DFT results

| crystal | symmetry | system | measured | method | remark | result |
|---|---|---|---|---|---|---|
| NiIrB | Fdd2 | - | - | DFT (r2SCAN) | - | crystallographic density Dx 13.02 g cm⁻³; atomisation energy per atom 6.21 eV/atom; total density of states (TDOS) at EF 0.57 per eV per atom |
| rhenium dioxide (ReO2) | Pbcn | - | volume 10.41 Å³/atom (diffraction) | DFT (r2SCAN) | - | atomic volume 10.4 Å^3/atom |
| GdZnIn | P6_3mc | - | - | DFT (r2SCAN) | - | total magnetic moment per atom 0.00 Bohr magnetons per atom |
| bismuth ferrite (BiFeO3) | Cc | - | - | DFT (r2SCAN) | - | heat of formation -1.48 eV/atom |
| Sm2MnO4 | I4/mmm | - | - | r2SCAN+U | - | heat of formation -3.19 eV/atom |
| Hf7Ti2P | Cmcm | spin polarization neglected | - | DFT (r2SCAN) | - | heat of formation -0.28 eV/atom |
| LiInSe2 | R-3m | - | - | hybrid DFT (HSE06) | - | heat of formation -0.92 eV/atom |
| CsMnScSe3 | Cmcm | - | - | r2SCAN+rVV10 | - | crystallographic density Dx 4.65 g cm⁻³; energy relative to competing phases 10 meV/atom; atomisation energy per atom 4.35 eV/atom |
| PbMnO(BO3) | Pnma | - | - | r2SCAN+U | - | crystallographic density Dx 6.40 g cm⁻³; energy relative to competing phases -29 meV/atom |
| BaO2H2(O2) | P-1 | - | - | DFT (r2SCAN) | - | heat of formation -1.21 eV/atom |
| LaThPS3 | P21/m | - | - | hybrid DFT (HSE06) | - | computed smallest valence-to-conduction band separation at the same k-point 0.78 eV |
| Cu2Al2CrSe5 | C2 | - | - | r2SCAN+rVV10 | - | maximum on-site magnetic moment 3.46 μB; μ_0M_s 0.21 T; absolute value of the spin polarization at EF 100 %; ferromagnetic stabilization energy relative to the lowest competing magnetic order 7.6 meV per magnetic atom |
| Ba2ReTcO6 | Fm-3m | transition: Curie | - | PBE linear response, Monte Carlo | - | Curie temperature from linear response 878 K |
| sodium copper trifluoride (NaCuF3) | Pnma | - | - | DFT (r2SCAN) | - | heat of formation -2.32 eV/atom |
| OsBe2 | P6_3/mmc | - | - | DFT-PBE | - | crystallographic density Dx 11.89 g cm⁻³; energy relative to competing phases 1 meV/atom; atomisation energy per atom 5.55 eV/atom; total density of states (TDOS) at EF 0.62 per eV per atom |
| Cs3LiBSe4 | P-1 | - | - | DFT-PBE | - | atomic volume 37.8 Å^3/atom |
| Co2IrPd2 | Immm | - | - | DFT (r2SCAN) | - | total magnetic moment per atom 1.11 Bohr magnetons per atom |
| LiGe3SbTe5 | R3m | - | - | hybrid DFT (HSE06) | - | computed smallest valence-to-conduction band separation at the same k-point 1.07 eV |
| Li3La3Sb4 | I-43d | - | - | DFT (r2SCAN) | - | computed smallest valence-to-conduction band separation at the same k-point 0.48 eV |
| Rb2SiH6 | Fm-3m | - | - | hybrid DFT (HSE06) | - | computed smallest valence-to-conduction band separation at the same k-point 3.66 eV |
| Au(AsF6)F2 | P-1 | - | - | r2SCAN+D4 | - | atomic volume 14.0 Å^3/atom |
| Bi3Al2Te3I2Br7 | Cm | compare: mixture | - | BEEF-vdW | relaxed again to a volume 9% larger than its try's | formation energy calculated with the BEEF-vdW functional -0.748 eV/atom; BEEF-vdW ensemble standard deviation of the formation energy 0.061 eV/atom; ensemble error estimate for the energy with respect to the mixture of competing phases 8 meV/atom; fraction of the ensemble in which it is lower in energy than the mixture of competing phases 25 % |
| Li2CoInO4 | P2/c | - | - | r2SCAN+U | - | computed smallest valence-to-conduction band separation at the same k-point 3.12 eV |
| AcMoBO6 | P2_1 | - | - | r2SCAN+rVV10 | - | energy relative to competing phases -12 meV/atom; atomisation energy per atom 6.59 eV/atom |
| magnesium hydride (MgH2) | I4_1/amd | - | MgH2 (P42/mnm): density 1.38 g/cm³, cohesive energy 658.3 kJ/mol (298 K) | DFT (r2SCAN) | - | crystallographic density Dx 1.30 g cm⁻³; energy relative to competing phases 33 meV/atom; atomisation energy per atom 2.36 eV/atom |
| Ca4SbAsO | I4mm | - | - | diffusion Monte Carlo on cohesion (with LDA's fixed nodes) | - | DMC cohesive energy 4.04 eV/atom |
| Tl2IBr | Fm-3m | - | - | DD-r2SCANH with spin-orbit coupling | - | bandgap difference (lowest direct − fundamental, DD-r2SCANH) 0.79 eV |
| Na2ZnS2 | Ibam | - | - | DFT-PBE | - | bulk modulus 32 GPa |
| NaCuC2 | P4/mmm | - | - | DFT (r2SCAN) | - | heat of formation 0.28 eV/atom |
| divanadium phosphide (V2P) | P-62m | - | - | DFT (r2SCAN) | - | atomic volume 12.5 Å^3/atom |
| Li2CrO3 | Fdd2 | - | - | r2SCAN+U | - | heat of formation -2.23 eV/atom |
| CoNiBe2 | R-3m | - | - | DFT (r2SCAN) | the magnetic order is undecided | maximum on-site magnetic moment 0.24 μB; μ_0M_s 0.00 T; absolute value of the spin polarization at EF 0.0 %; ferromagnetic stabilization energy relative to the lowest competing magnetic order -1 meV per magnetic atom |